| formula | space group | system | theory | remark | result | observed |
|---|---|---|---|---|---|---|
| KI | P63/mmc | at 2 GPa | GGA-PBE | - | lowest Γ-point phonon frequency excluding acoustic modes (imaginary reported as negative) 58.47 cm⁻¹; mean electronic dielectric constant ε_∞ 3.011 | KI (Fm-3m) at ambient pressure: electronic permittivity 2.7 |
| α-NaFeO2-type HfN2Sr | R-3m, no. 166 | - | DFT-LDA | - | lowest Γ-point phonon frequency excluding acoustic modes (imaginary reported as negative) 104.6 cm⁻¹ | - |
| rhombohedral Co3CuNi | R3m, no. 160 | - | SevenNet-0 (machine-learned potential) | without LO-TO splitting | highest-frequency Γ mode without LO–TO splitting 276 cm⁻¹ | - |
| PbSi5C3Ge3 | P3m1 | - | rev-vdW-DF2 | - | volume per atom 16 Å^3/atom | - |
| tetragonal C2HfMo | P4/mmm, no. 123 | - | PW91 | - | calculated band gap 0.0 eV | - |
| cubic BaO6SrTi2 | Fm-3m, no. 225 | biaxial ε_∥ = -1.5%, (001) plane | MACE-MPA-0+D3(BJ) (machine-learned potential) | - | volume per atom 12 Å^3/atom | - |
| CsInNb2O7 | P4/mmm | - | r²SCAN | - | mass density 5.399 g/cc; mean NN distance 2.095 Å; lattice constant a 3.857 Å; c-axis length 11.28 Å; In-site bond length averaged over the 12 nearest neighbours 2.640 Å | - |
| orthorhombic GaSb | Cmcm, no. 63 | pressure: 2 GPa | PET-OMAD-S (machine-learned potential) | - | volume per atom 22 Å^3/atom | - |
| tetragonal Ba2InO6Sb | P4/mmm, no. 123 | - | r²SCAN | - | mass density 6.975 g/cc; mean NN distance 2.184 Å; lattice constant a 4.142 Å; c-axis length 8.425 Å; Sb-site bond length averaged over the 6 nearest neighbours 2.020 Å | Ba2InO6Sb (tetragonal): density 7.33 g/cm³ |
| WC-type MoP | - | +2% biaxial strain parallel to (0001), zero out-of-plane strain | GGA-PBEsol | - | DOS near E_F (about ±0.2 eV) 0.433 states/eV per atom; average band velocity magnitude at E_F 5.734 10⁵ m/s; strain energy E_s 16.22 meV atom⁻¹; mean in-plane stress σ_∥ (positive = tensile) 9.087 GPa | - |
| trigonal AlAsP2Sb2 | P3m1, no. 156 | - | HSE03 | - | calculated band gap 0.6 eV | - |
| trigonal AlAsGa2P2 | P3m1, no. 156 | biaxial ε_∥ = -2.4%, (0001) plane | PET-OMAD-S (machine-learned potential) | - | volume per atom 20 Å^3/atom | - |
| EuGe2-type CaSi2 | - | - | GGA-PBEsol | - | E_f -0.4 eV/atom | CaSi2 (6-layer polytype, R-3m): formation enthalpy -113.4 kJ/mol (powder, 298 K, Knudsen effusion mass spectrometry and microbalance) |
| fluorite-type PtGa2 | Fm-3m | - | r²SCAN | - | single-crystal elastic constant C44 29.87 GPa | - |
| hexagonal CHf | P63mc, no. 186 | - | GGA-PBEsol | - | effective mass of electrons 0.41 mₑ | - |
| InGa3Se3S | P3m1 | - | PET-OMAD-S+D3(BJ) (machine-learned potential) | - | lowest Γ-point phonon frequency excluding acoustic modes (imaginary reported as negative) 24.29 cm⁻¹ | - |